When copper(II) sulfide in P6_3mc (+1.2% biaxial strain in the (0001) plane) is calculated with r2SCAN (remark: without LO-TO splitting), the maximum zone-center phonon frequency (no LO-TO splitting) is 325 cm⁻¹. In experiments on CuS (hexagonal covellite, P63/mmc), the highest zone-centre phonon is 471 cm⁻¹ (film, Raman spectroscopy).